Calculated properties

When HeCo2F6 (C2) is calculated with r2SCAN+U, the calculated energy band gap is 2.45 eV.
When rhombohedral bismuth oxychloride (R-3m) is calculated with r2SCAN+rVV10, the volume is 21.2 A^3/atom. When BiOCl (P4/nmm) is measured, the volume is 18.59 Å³/atom (diffraction).
We ran PBEsol+DMFT at 600 K on Li2VBr4 (Cmmm) and found that its relative spectral weight of the magnetic ions at the poorer edge of that gap is 84 %.
We ran PBE on CrTe2 (Fd-3m) and found that its DOS at EF is 0.64 per eV per atom.
When cubic V7Ga intermetallic (Pm-3) is calculated with PBE, the calculated energy band gap is 0.00 eV.
We ran r2SCAN+U+rVV10 on trigonal manganese chloride (Mn7Cl12) (P-3m1) (remark: the magnetic order is undecided) and found that its magnetization M is 0.79 μ_B/atom.
When Mg5Ni2O8 (P-1) is calculated with r2SCAN+U, the density is 4.25 g cm⁻³ and the decomposition energy ΔEd (compound minus competing phases) is 48 meV atom⁻¹.
We ran rev-vdW-DF2 on rhombohedral yttrium bismuth telluride (YBiTe3) (R3m) and found that its heat of formation is -0.82 eV per atom.
When tetragonal magnesium beryllium phosphide (MgBe5P4) (P-4m2) is calculated with r²SCAN, the magnetization M is 0.00 μ_B/atom.
We ran r2SCAN+rVV10 on rhombohedral sodium bismuth zinc sulfide (Na3BiZnS4) (R3m) and found that its magnetization M is 0.00 μ_B/atom.
When monoclinic manganese iron boride (MnFeB2) (P21/m) is calculated with PBE, the volume is 8.2 A^3/atom.
We ran r2SCAN+U on rhombohedral nickel manganese osmium oxide (Ni2MnOsO6) (R3) and found that its magnetization M is 0.50 μ_B/atom.